{"compound": "delta′-NbN", "space_group": "P63/mmc", "method": "DFT-r2SCAN", "remark": "without LO-TO splitting", "highest phonon wavenumber at q = 0 (without LO–TO splitting) [cm^-1]": 664}
{"compound": "Au2GePSb", "space_group": "Amm2", "method": "SevenNet-0 (machine-learned potential)", "remark": "doubtful: it relaxed to a cell whose proportions differ from the given one's by over 8%; without LO-TO splitting", "highest phonon wavenumber at q = 0 (without LO–TO splitting) [cm^-1]": 336}
{"compound": "ordered HgSe₀.₅Te₀.₅", "space_group": "P3m1, No. 156", "system": "+3% axial strain along [112̄0] at fixed cross-section", "method": "Stillinger-Weber (force field)", "remark": "without LO-TO splitting", "highest phonon wavenumber at q = 0 (without LO–TO splitting) [cm^-1]": 200}
{"compound": "ordered W₀.₇₅Mo₀.₂₅Ge₀.₂₅Si₁.₇₅", "space_group": "I4mm, No. 107", "method": "SevenNet-0 (machine-learned potential)", "remark": "without LO-TO splitting", "highest phonon wavenumber at q = 0 (without LO–TO splitting) [cm^-1]": 336}
{"compound": "Fe₂Co₃Ag₃", "space_group": "P4mm, No. 99", "method": "SevenNet-0 (machine-learned potential)", "remark": "without LO-TO splitting", "highest phonon wavenumber at q = 0 (without LO–TO splitting) [cm^-1]": 236}
{"compound": "Ta₂O₄S", "space_group": "C2/m, No. 12", "method": "DFT-PBEsol", "remark": "without LO-TO splitting", "highest phonon wavenumber at q = 0 (without LO–TO splitting) [cm^-1]": 933}
{"compound": "ordered Si₀.₅Ge₀.₅", "space_group": "Cm, No. 8", "system": "biaxially strained by +1.6% in the (010) plane, cell otherwise fixed", "method": "GFN1-xTB (tight binding)", "remark": "without LO-TO splitting", "highest phonon wavenumber at q = 0 (without LO–TO splitting) [cm^-1]": 406, "measured": "Si0.5Ge0.5 (diamond-type random alloy, Fd-3m): highest zone-centre phonon 490 cm⁻¹ (film, 300 K, Raman scattering)"}
{"compound": "LiRuGa₂", "space_group": "Fm3̄m, No. 225", "method": "DFT-PBE", "remark": "without LO-TO splitting", "highest phonon wavenumber at q = 0 (without LO–TO splitting) [cm^-1]": 384}
{"compound": "AgCuCl₂", "space_group": "P3m1, No. 156", "method": "DFT-PBE", "remark": "without LO-TO splitting", "highest phonon wavenumber at q = 0 (without LO–TO splitting) [cm^-1]": 238}
{"compound": "Ti2TaMoRu4", "space_group": "P4/mmm", "method": "PET-OMat-S (machine-learned potential)", "remark": "without LO-TO splitting", "highest phonon wavenumber at q = 0 (without LO–TO splitting) [cm^-1]": 265}
{"compound": "Mg₂AlTaO₆", "space_group": "Fm3̄m, No. 225", "method": "DFT-PBEsol", "remark": "without LO-TO splitting", "highest phonon wavenumber at q = 0 (without LO–TO splitting) [cm^-1]": 964}
{"compound": "S", "space_group": "P3121", "method": "DFT (LDA)", "remark": "doubtful: it relaxed to a cell whose proportions differ from the given one's by over 8%; without LO-TO splitting", "highest phonon wavenumber at q = 0 (without LO–TO splitting) [cm^-1]": 437, "measured": "S (Fddd): highest zone-centre phonon 477 cm⁻¹ (the highest of the modes with A_g symmetry, below 20 K, by vibrational spectroscopy)"}